DFT results

Task: estimate the GGA-PBEsol result for Cu$_3$Ag (I4/mmm, #139).
Answer: DOS within ~0.2 eV of E$_F$ 0.294 states/eV per atom and Fermi velocity averaged over the Fermi surface 10.84 10⁵ m/s

Task: estimate the rev-vdW-DF2 result for AlTe (aluminium monotelluride) (P6$_3$/mmc, #194).
Answer: DOS within ~0.2 eV of E$_F$ 0.290 states/eV per atom, Fermi velocity averaged over the Fermi surface 5.430 10⁵ m/s and total energy with respect to the R3m structure 260.7 meV/atom

Q: What does HSE06 hybrid DFT give for Ti$_6$BAs$_2$ (P$\bar{6}$2m, #189)?
A: The DOS within ~0.2 eV of E$_F$ is 0.254 states/eV per atom, the Hill-averaged shear modulus G$_H$ is 112.7 GPa, the Young's modulus E in the Hill approximation is 274.4 GPa, the elastic stiffness coefficient c$_{11}$ is 329.8 GPa, the elastic stiffness coefficient c$_{12}$ is 98.56 GPa and the elastic stiffness coefficient c$_{13}$ is 93.82 GPa.

Task: estimate the r2SCAN meta-GGA result for LiCaRuGa$_3$ (R3m, #160) ((0001) in-plane biaxial strain of +1.5%).
Answer: DOS within ~0.2 eV of E$_F$ 0.599 states/eV per atom and direction-averaged in-plane stress σ$_{ip}$ (positive for tension) 2.054 GPa

Task: estimate the GGA-PBEsol result for Sc2ZnAl (P4/mmm) (+1% biaxial strain in the (110) plane).
Answer: DOS within ~0.2 eV of E$_F$ 0.640 states/eV per atom, Fermi velocity averaged over the Fermi surface 3.456 10⁵ m/s, strain energy per atom 2.193 meV/atom and direction-averaged in-plane stress σ$_{ip}$ (positive for tension) 1.846 GPa

Q: What does mBEEF give for WNb2C3 (Amm2)?
A: The DOS within ~0.2 eV of E$_F$ is 0.569 states/eV per atom.

Q: What does DFT-LDA give for L12 Mn$_3$Pt?
A: The DOS within ~0.2 eV of E$_F$ is 1.813 states/eV per atom, the Fermi velocity averaged over the Fermi surface is 2.068 10⁵ m/s, the spin polarization near the Fermi level is 2.34 % and the highest spin moment of any atom is 3.181 Bohr magnetons.
In the lab, it shows an ordered moment of 3 μB (for Mn, 77 K, neutron powder diffraction).

Q: What does DFT-LDA give for Hf$_2$TiN$_2$ (R$\bar{3}$m, #166) (sheared by +3.38% between the [0001] and [1$\bar{1}$00] axes) (remark: doubtful: the average over energy may be far from the value at the Fermi level itself, and can even change the other way)?
A: The DOS within ~0.2 eV of E$_F$ is 0.507 states/eV per atom.

Q: What does r2SCAN meta-GGA give for Ba$_2$SrMg (P4/mmm, #123) (at the lattice parameters of Ba$_2$SrZn)?
A: The DOS within ~0.2 eV of E$_F$ is 1.200 states/eV per atom, the Drude ħω_p (rms average over x, y and z) is 2.676 eV, the ab-plane unscreened plasma frequency is 2.812 eV, the c-axis unscreened plasma energy is 2.380 eV, the (ρλ)_avg over directions is 23.86 10⁻¹⁶ Ω m² and the ρλ perpendicular to the c-axis is 22.30 10⁻¹⁶ Ω m².

Q: What does HSE06 hybrid DFT give for ZrCuGe (P6$_3$/mmc, #194)?
A: The DOS within ~0.2 eV of E$_F$ is 0.297 states/eV per atom, the Hill-averaged shear modulus G$_H$ is 80.85 GPa, the Young's modulus E in the Hill approximation is 203.3 GPa, the elastic stiffness coefficient c$_{11}$ is 267.5 GPa, the elastic stiffness coefficient c$_{12}$ is 74.02 GPa and the elastic stiffness coefficient c$_{13}$ is 106.4 GPa.

Q: What does GGA-PBEsol give for MgTaRh$_2$ (P4/mmm, #123) (at the lattice parameters of MgWRh$_2$)?
A: The DOS within ~0.2 eV of E$_F$ is 0.742 states/eV per atom, the Fermi velocity averaged over the Fermi surface is 5.318 10⁵ m/s, the Drude ħω_p (rms average over x, y and z) is 7.005 eV, the ab-plane unscreened plasma frequency is 6.735 eV, the c-axis unscreened plasma energy is 7.515 eV and the (ρλ)_avg over directions is 6.427 10⁻¹⁶ Ω m².

Task: estimate the rMS-RPBEl result for Be5Sc (P6/mmm).
Answer: DOS within ~0.2 eV of E$_F$ 0.274 states/eV per atom